{"compound": "BN", "space_group": "P6̄m2", "method": "rVV10", "calculated minimum direct energy gap [eV]": 4.427, "observed": "BN (hexagonal (layered), P63/mmc): smallest direct gap 6.42 eV (film, 300 K, photocurrent excitation spectroscopy)"}
{"compound": "YIn₂N₃ (010)", "space_group": "Immm", "system": "9.7 Å film", "method": "HSEsol", "calculated minimum direct energy gap [eV]": 1.181}
{"compound": "ScInAl₂N₄ (112̄0)", "space_group": "P3m1", "system": "8.3 Å film", "method": "HSE", "calculated minimum direct energy gap [eV]": 2.478}
{"compound": "MgZnSSe", "space_group": "P3m1", "system": "(11-20) surface, 6.1 Å film", "method": "HSE06@PBE", "calculated minimum direct energy gap [eV]": 3.616}
{"compound": "rutile-type SiO₂ (100)", "system": "4.2 Å film", "method": "HSE06@PBE", "calculated minimum direct energy gap [eV]": 6.518, "observed": "bulk SiO2 (P42/mnm): optical gap 8.75 eV (single crystal, 290 K, optical absorption threshold)"}
{"compound": "GaS", "space_group": "R3̄m", "system": "2D sheet, 1 layer", "method": "DFT-LDA", "calculated minimum direct energy gap [eV]": 2.578, "observed": "GaS (3-layer polytype, R-3m): band gap 2.55 eV (film, room-temperature photoluminescence)"}
{"compound": "CdPdO₂ (110)", "space_group": "Pmna", "system": "3.5 Å film", "method": "GGA-PBEsol", "calculated minimum direct energy gap [eV]": 0.779}
{"compound": "GaAlNAs (112̄0)", "space_group": "P3m1", "system": "7.1 Å film", "method": "RPBE", "calculated minimum direct energy gap [eV]": 0.618}
{"compound": "diamond-cubic Ge (001)", "system": "14.4 Å film, hydrogen-capped", "method": "GGA-PBE", "calculated minimum direct energy gap [eV]": 0.556}
{"compound": "PtO2", "space_group": "P63mc", "system": "sheet, 1 layer", "method": "PBE0@PBE", "calculated minimum direct energy gap [eV]": 4.464}
{"compound": "Cs₂ClBr (101̄0)", "space_group": "R3̄m", "system": "4.4 Å film", "method": "HSE06@PBE", "calculated minimum direct energy gap [eV]": 4.430}
{"compound": "BaAl₂Te₄ (100)", "space_group": "I422", "system": "12.7 Å film", "method": "HSE", "calculated minimum direct energy gap [eV]": 2.560}
{"compound": "wurtzite ZnSe (101̄0)", "space_group": "P6₃mc", "system": "13.8 Å film", "method": "GGA-PBE", "calculated minimum direct energy gap [eV]": 1.682, "observed": "bulk ZnSe (wurtzite, P63mc): band gap 2.8 eV"}
{"compound": "Al₂CS (112̄0)", "space_group": "R3m", "system": "5.2 Å film", "method": "HSE", "calculated minimum direct energy gap [eV]": 0.764}
{"compound": "Ga₄AlAs₅ (010)", "space_group": "Cm", "system": "4.1 Å film", "method": "vdW-DF", "calculated minimum direct energy gap [eV]": 1.942, "observed": "Al0.2Ga0.8As (alloy, F-43m): band gap 1.7 eV (film, host layers of quantum well solar cell)"}
{"compound": "Cd2PCl", "space_group": "P3m1", "system": "(11-20) surface, 4.3 Å film", "method": "HSE03", "calculated minimum direct energy gap [eV]": 2.875}